Computed values

We ran LDA on a neutral Si-on-Zn antisite defect (SiZn) in chalcopyrite zinc silicon phosphide (I4̄2d) (32-atom cell, from the pure elements) (remark: doubtful) and found that its E_f is 1.8 eV.
We ran PET-OMAD-S (machine-learned potential) on ordered Cd₀.₁₂₅Hg₀.₆₂₅Zn₀.₂₅S₀.₅Se₀.₅ (Amm2) and found that its isotropic shear modulus μ (Hill approximation) is 17.01 GPa, its E_VRH is 46.43 GPa, its highest Γ-point phonon frequency of the simulation cell is 276.5 cm-1, its ΔH_mix relative to Cd₃ZnS₂Se₂ (Pmm2) and Hg₃ZnS₂Se₂ (Pmm2) is 1.037 meV per atom, its Poisson's ratio (Hill) is 0.364 and its polycrystalline P-wave velocity is 3.385 km s⁻¹.
When orthorhombic GeS (Pnma) is calculated with rev-vdW-DF2, the average volume per atom is 21 Å³ per atom. Measurements on it find a volume of 20.48 Å³/atom (diffraction).
We ran PET-OMAD-S (machine-learned potential) on TiVSi₄ (titanium vanadium silicide) (Amm2) and found that its bulk modulus is 145 GPa.
When cubic BaTiO3 (Pm-3m) is calculated with PBEsol, the a is 3.984 Å, the D_calc is 6.122 g/cm^3, the mean nearest-neighbour distance is 2.157 Å and the average distance d_avg from Ba to the 12 nearest atoms is 2.817 Å. Experimentally, it has a = 4.01 Å (cubic, above 120 C) and a density of 6 g/cm³ (cubic perovskite, approximate).
We ran PBE on the (100) face of TiAl3-type Pd₃In (8.2 Å film) and found that its density of states within about 0.2 eV of the Fermi energy is 0.556 states/eV per atom.
When the (100) face of ordered Hf₀.₅Zr₀.₅Si (Pmn2₁) (3.8 Å film) is calculated with PBEsol, the work function φ is 4.0 eV.
When the (110) surface of TiSiO4 (Imm2) (9.7 Å film) is calculated with HSE06, the EA is 5.1 eV.
When a neutral O interstitial (Oᵢ) in Bi₂O₂Se (bismuth oxyselenide) (I4/mmm) (25-atom cell) is calculated with PBE, the maximum displacement of a host atom from its unrelaxed position is 0.636 Å.
We ran HSE06 on a (101̄0)-oriented film of MgTe (magnesium telluride) (about 7 Å thick, with S for the outermost Te) and found that its ionization potential is 5.9 eV.
We ran revPBE on the (100) face of TiWNi₄ intermetallic (C2/m) (11.6 Å film) and found that its calculated band gap is 0.0 eV.
When the (010) face of ordered Ta₀.₅Nb₀.₅As₀.₅P₀.₅ (Imm2) (6.8 Å film) is calculated with PBEsol, the density of states within about 0.2 eV of the Fermi energy is 0.645 states/eV per atom.
We ran rSCAN on the (001) face of CsSrBr₃ (cesium strontium bromide) (Pnma) (8.1 Å film) and found that its EA is 1.9 eV.
When La substituting for Hf (site 3 of 3) in HfSiC2 (P3m1) (1 in 12) is calculated with PBEsol, the net μ_spin per cell is 1 Bohr magnetons and the largest atomic spin magnetic moment is 0.308 Bohr magnetons.
When the (100) face of TiVSi₂ (titanium vanadium silicide) (Immm) (3.4 Å film) is calculated with PBEsol, the density of states within about 0.2 eV of the Fermi energy is 0.970 states/eV per atom.
When ordered Na₂FeZn₀.₅Cd₀.₅As₂ (I4̄2m) is calculated with PBEsol (remark: not the ground state), the magnetic moment per atom is 0.5 μB/atom.
When a (010)-oriented film of TiSnO₄ (titanium tin oxide) (about 10 Å thick ({110} on the underlying tetragonal axes)) is calculated with RPBE+U, the ionization potential is 7.0 eV.
When a neutral missing Cd atom (VCd) in ordered Cd₀.₅Zn₀.₅O (P4̄m2) (under -2.4% of biaxial strain in the (001) plane (on the ordered crystal's own axes), 32-atom cell) is calculated with PBEsol (remark: doubtful: the moment doesn't fit the electron count, so bands are partly filled on this k-mesh), the net μ_spin per cell is 1.618 Bohr magnetons and the largest atomic spin magnetic moment is 0.206 Bohr magnetons.
When HfGeO4 (P21/c) is calculated with MACE-MPA-0+D3(BJ) (machine-learned potential), the E_f is -2.8 eV per atom.
When a freestanding sheet of HfSnSe₄ (hafnium tin selenide) (C2/m) (1 layer) is calculated with PBE+D3(BJ), the E_f is -0.7 eV per atom.
When the (110) face of LuAuSn intermetallic (F4̄3m) (11.6 Å film) is calculated with PBE, the density of states within about 0.2 eV of the Fermi energy is 0.431 states/eV per atom.
We ran PBE on a neutral missing Si atom (VSi) (next to 4 Pt and 2 Ti) in Ti₄Pt₃NiSi₈ (titanium platinum nickel silicide) (Pm) (32-atom cell, from the pure elements) and found that its E_f is 1.3 eV.
We ran PET-OMAD-S (machine-learned potential) on ordered Pt₂Ge₀.₅Si₀.₅ (C2/m) and found that its bulk modulus is 203 GPa.
When the (100) face of rutile-type zirconia (9.7 Å film) is calculated with PBEsol, the EA is 3.6 eV. In the lab, ZrO2 (phase not stated) shows an electron affinity of 2.5 eV.
We ran HSE03 on the (11-20) surface of In3P2As (P3m1) (10.5 Å film) and found that its EA is 4.0 eV.
We ran PBE+D3(BJ) on a freestanding sheet of ordered W₀.₅Mo₀.₅SSe (Pm) (3 layers) and found that its calculated minimum direct band gap is 1.310 eV. In experiments on W0.5Mo0.5SSe (alloy, P63/mmc), the optical gap is 1.74 eV (nanostructure, UV-Vis absorbance).
When the (010) face of GaBO₂S (Ima2) (13.5 Å film) is calculated with PBEsol, the mean nearest-neighbour distance is 1.657 Å, the film thickness t from the outermost nuclear positions is 12.20 Å and the separation of the closest pair of atoms is 1.360 Å.
We ran PBEsol on the (001) face of body-centered tetragonal indium (13.6 Å film) and found that its mean nearest-neighbour distance is 3.270 Å and its film thickness t from the outermost nuclear positions is 11.32 Å.
We ran PBE0@PBE on the (001) face of ordered Hf₀.₅Zr₀.₅O₂ (P2₁) (15.6 Å film) and found that its calculated minimum direct band gap is 5.174 eV.
We ran RPBE on NbC (niobium carbide) (P6₃/mmc) and found that its average volume per atom is 13 Å³ per atom. Experimentally, NbC (Fm-3m) has a volume of 11.16 Å³/atom (diffraction).
We ran PBEsol on InGaZnO₄ (IGZO) (Imma) and found that its E_f is -1.7 eV per atom.
We ran PBEsol on Al incorporated on the Ge sublattice (AlGe) (4-fold site) in spinel germanium nitride (1 in 12) and found that its net μ_spin per cell is 0.952 Bohr magnetons and its largest atomic spin magnetic moment is 0.037 Bohr magnetons.